{"formula": "orthorhombic Ag4Ba2GeSiZn2", "sg": "Pmn21", "case": "periodic 2/2 multilayer", "xc": "r2SCAN meta-GGA", "D_calc [g/cm^3]": 6.803, "mean nearest-neighbour (NN) spacing [angstrom]": 2.778, "lattice parameter along the a axis [angstrom]": 4.637, "b [angstrom]": 9.141, "lattice constant c [angstrom]": 10.80, "average nearest-neighbor distance around Si (CN = 4) [angstrom]": 2.628}
{"formula": "delafossite CuCoO2", "sg": "R-3m", "xc": "r2SCAN meta-GGA", "D_calc [g/cm^3]": 6.530, "mean nearest-neighbour (NN) spacing [angstrom]": 1.860, "lattice parameter along the a axis [angstrom]": 2.835, "lattice constant c [angstrom]": 16.93, "average nearest-neighbor distance around Cu (CN = 2) [angstrom]": 1.845, "expt.": "a = 2.849, c = 17.154 Å (diffraction)"}
{"formula": "MoWO6", "sg": "P3", "case": "2 + 2 superlattice", "xc": "HSE06 hybrid DFT", "D_calc [g/cm^3]": 6.406, "mean nearest-neighbour (NN) spacing [angstrom]": 1.769, "lattice parameter along the a axis [angstrom]": 4.940, "lattice constant c [angstrom]": 9.219, "average nearest-neighbor distance around Mo (CN = 3) [angstrom]": 1.759}
{"formula": "tetragonal CdPbZr6", "sg": "P4/mmm", "case": "periodic 1/1 multilayer", "xc": "r2SCAN meta-GGA", "D_calc [g/cm^3]": 7.932, "mean nearest-neighbour (NN) spacing [angstrom]": 3.082, "lattice parameter along the a axis [angstrom]": 4.358, "lattice constant c [angstrom]": 9.556, "average nearest-neighbor distance around Cd (CN = 12) [angstrom]": 3.159, "average nearest-neighbor distance around Pb (CN = 12) [angstrom]": 3.207}
{"formula": "monoclinic Ba2CaMgPb2", "sg": "P21/c", "case": "periodic 2/2 multilayer", "xc": "r2SCAN meta-GGA", "D_calc [g/cm^3]": 5.755, "mean nearest-neighbour (NN) spacing [angstrom]": 3.265, "lattice parameter along the a axis [angstrom]": 10.50, "b [angstrom]": 9.468, "lattice constant c [angstrom]": 8.747, "conventional-cell β [deg]": 90.24}
{"formula": "hexagonal Ga2MgTi2Zn", "sg": "P-6m2", "case": "periodic 1/1 multilayer", "xc": "r2SCAN meta-GGA", "D_calc [g/cm^3]": 5.620, "mean nearest-neighbour (NN) spacing [angstrom]": 2.630, "lattice parameter along the a axis [angstrom]": 4.330, "lattice constant c [angstrom]": 5.912, "average nearest-neighbor distance around Zn (CN = 3) [angstrom]": 2.500, "average nearest-neighbor distance around Mg (CN = 3) [angstrom]": 2.500}
{"formula": "TaAuCoCd", "sg": "I-4m2", "xc": "DFT (PBEsol)", "D_calc [g/cm^3]": 14.47, "mean nearest-neighbour (NN) spacing [angstrom]": 2.766, "lattice parameter along the a axis [angstrom]": 4.156, "lattice constant c [angstrom]": 7.298, "average nearest-neighbor distance around Au (CN = 12) [angstrom]": 2.823}
{"formula": "CaMgZn2O2S2", "sg": "P3m1", "case": "1 + 1 superlattice", "xc": "HSE06 hybrid DFT", "D_calc [g/cm^3]": 3.732, "mean nearest-neighbour (NN) spacing [angstrom]": 2.093, "lattice parameter along the a axis [angstrom]": 3.620, "lattice constant c [angstrom]": 11.42, "average nearest-neighbor distance around Ca (CN = 3) [angstrom]": 2.237, "average nearest-neighbor distance around Mg (CN = 3) [angstrom]": 2.168}
{"formula": "CoNiGa2", "sg": "P4/mmm", "case": "2 + 2 superlattice", "xc": "DFT (PBEsol)", "D_calc [g/cm^3]": 9.153, "mean nearest-neighbour (NN) spacing [angstrom]": 2.470, "lattice parameter along the a axis [angstrom]": 2.822, "lattice constant c [angstrom]": 11.71, "average nearest-neighbor distance around Co (CN = 8) [angstrom]": 2.463, "average nearest-neighbor distance around Ni (CN = 8) [angstrom]": 2.487}
{"formula": "Zn2CrWN4", "sg": "P3m1", "case": "2 + 2 superlattice", "xc": "r2SCAN meta-GGA", "D_calc [g/cm^3]": 8.755, "mean nearest-neighbour (NN) spacing [angstrom]": 1.970, "lattice parameter along the a axis [angstrom]": 2.861, "lattice constant c [angstrom]": 22.62, "average nearest-neighbor distance around W (CN = 6) [angstrom]": 2.099, "average nearest-neighbor distance around Cr (CN = 6) [angstrom]": 2.023}
{"formula": "monoclinic Co2Ir4MoTa", "sg": "C2", "case": "periodic 2/2 multilayer", "xc": "r2SCAN meta-GGA", "D_calc [g/cm^3]": 17.55, "mean nearest-neighbour (NN) spacing [angstrom]": 2.614, "lattice parameter along the a axis [angstrom]": 9.418, "b [angstrom]": 5.396, "lattice constant c [angstrom]": 8.668, "conventional-cell β [deg]": 90.00}
{"formula": "tetragonal AsPS2U2", "sg": "P4/nmm", "case": "periodic 2/2 multilayer", "xc": "DFT (PBEsol)", "D_calc [g/cm^3]": 9.691, "mean nearest-neighbour (NN) spacing [angstrom]": 2.697, "lattice parameter along the a axis [angstrom]": 3.759, "lattice constant c [angstrom]": 31.34, "average nearest-neighbor distance around As (CN = 8) [angstrom]": 2.829, "average nearest-neighbor distance around P (CN = 8) [angstrom]": 2.767}